crystal  space group  case  theory  remark  result  experimental value
Sr₅Ta₂Nb₂O₁₅  P-3m1  -  DFT (PBEsol)  -  volume 13 Å³/atom  -
Mn₄Fe₈CoNi₃  I4mm  -  SevenNet-l3i5 (machine-learned potential)  -  formation energy 0.0 eV/atom  -
(11-20) HgCdSTe surface  P3m1  4.4-Å-thick slab  WC  doubtful: it includes the strain energy of another functional's geometry  surface energy 0.2 J/m2  -
Li3BS3  Pnma  neutral S vacancy (site 1 of 2), 28-atom cell, from the pure elements  DFT (PBEsol)  -  formation energy 3.9 eV  -
(11-20) GaAlPSb surface  R3m  4.1-Å-thick slab  DFT (PBEsol)  -  ionization energy 5.4 eV  -
Zr₂SSe₂Te  P3m1  substitutional P on the Se site (site 4 of 4), 1 out of 12  PBE+D3(BJ)  doubtful  density of states within about 0.4 eV of the Fermi level 0.486 states/eV per atom  -
(11-20) In₂AsSb surface  R3m  6.7-Å-thick slab  PBE+D3(BJ)  doubtful: it includes the strain energy of another functional's geometry  surface energy 0.6 J/m2  -
Zr₂CSn MAX phase  P6₃/mmc  -  r2SCAN meta-GGA  -  lattice constant a 3.379 Å; lattice constant c 14.63 Å  a = 3.358 Å (powder)
(100) Li₂BaSi surface  Pmmn  7.0-Å-thick slab  DFT (PBE)  -  density of states within about 0.2 eV of the Fermi level 0.521 states/eV per atom  -
TiNbO4  I-4m2  -  WC  -  volume 12 Å³/atom  -
MoSeTe  P-6m2  -  HSE06 hybrid DFT  -  theoretical widest gap near the Fermi level 0.992 eV; theoretical gap between filled and empty levels 0.992 eV  -
(11-20) RuIr surface  R-3m  6.7-Å-thick slab  DFT (PBEsol)  -  mean distance to the nearest neighbour 2.567 Å; distance between the film's outermost nuclei 5.104 Å; shortest distance between two atoms 2.547 Å  -
LaAuAl₃  I4mm  -  r2SCAN meta-GGA  doubtful: it includes the strain energy of another functional's geometry  formation energy -0.7 eV/atom  -
(010) Cu₂SnS₃ surface  Cc  17.4-Å-thick slab  PBE+D3(BJ)  doubtful: it includes the strain energy of another functional's geometry  surface energy 0.7 J/m2  -
AlB₃SbAs₃  R3m  -  HSE06 hybrid DFT  -  theoretical band gap 0.7 eV  -
As2Sb2SeTe4S  -  sheet  MACE-MPA-0 (machine-learned potential)  -  energy of mixing from As2Sb2SeTe5 and As2Sb2SeS5 as such sheets 11.35 meV/atom  -
Ca2HfRuO6  I4/m  -  DFT (PBEsol)  -  density of states within about 0.4 eV of the Fermi level 0.296 states/eV per atom; spin polarisation near the Fermi level -69.63 %; largest spin moment on one atom 1.053 μB  -
(010) HfTiO₄ surface  P2₁2₁2  10.1-Å-thick slab  PBE+U  -  theoretical smallest direct gap 3.175 eV  -
(11-20) C₂Si surface  P3m1  4.4-Å-thick slab  r²SCAN+rVV10  -  electron affinity 5.0 eV  -
(11-20) MnCo surface  P-6m2  7.3-Å-thick slab  DFT (PBE)  doubtful: it includes the strain energy of another functional's geometry  surface energy 3.4 J/m2  -
LaFe2P2  I4/mmm  (101) surface, 10.7 Å film  DFT (PBEsol)  doubtful  surface energy 1.9 J/m2  -
(11-20) Cs₂PtC₂ surface  P-3m1  5.8-Å-thick slab  LAK  -  electron affinity 0.4 eV  -
(10-10) In₂BiTe₃ surface  P-3m1  15.3-Å-thick slab  DFT (PBEsol)  doubtful  density of states within about 0.2 eV of the Fermi level 0.325 states/eV per atom  -
CoNiGeSi  Pmc2₁  -  vdW-DF2  doubtful: it includes the strain energy of another functional's geometry  formation energy 0.0 eV/atom  -
NiBi₂TiS₆  R3  substitutional Pb on the Bi site (site 2 of 2), 1 out of 8  HSE06 hybrid DFT  not the ground state; doubtful: the moment doesn't fit the electron count, so bands are partly filled on this k-mesh  theoretical widest gap near the Fermi level 1.068 eV; theoretical gap between filled and empty levels 0.000 eV; net spin moment of the cell 7.498 μB; largest spin moment on one atom 1.500 μB  -
AuCd  -  (11-20) film, ≈8 Å thick, Cd → Tl substitution at the outermost Cd sites  DFT (PBE)  -  theoretical band gap 0.0 eV  -
Al₆PAs₃Sb₂  Pmm2  neutral Sb vacancy defect (site 1 of 2), 24-atom supercell, elemental reference states  SevenNet-0 (machine-learned potential)  -  formation energy 2.3 eV  -
skippenite (Bi₂Se₂Te)  R-3m  sheet, 2 layers thick  DFT (PBE)  -  theoretical smallest direct gap 0.807 eV  bulk Bi2Se2Te (alloy, R-3m): band gap = 0.25 eV (ARPES at 10-80 K)
(100) C54-TiSi₂ surface  -  4.7-Å-thick slab  DFT-LDA  -  density of states within about 0.2 eV of the Fermi level 0.625 states/eV per atom  -
ScTaB₄  Pmmm  substitutional P on the B site (site 1 of 2), x_P = 6.25%  DFT (PBEsol)  -  density of states within about 0.4 eV of the Fermi level 0.196 states/eV per atom  -
(010) Mg₃Zn₂O₅ surface  Immm  6.4-Å-thick slab  rigid-ion Morse (force field)  -  surface energy 1.1 J/m2  -
rocksalt NaF  -  -  r²SCAN+D3(BJ)  doubtful: it includes the strain energy of another functional's geometry  formation energy -3.0 eV/atom  formation enthalpy = -136 kcal/mol, or -2.95 eV/atom (rock salt)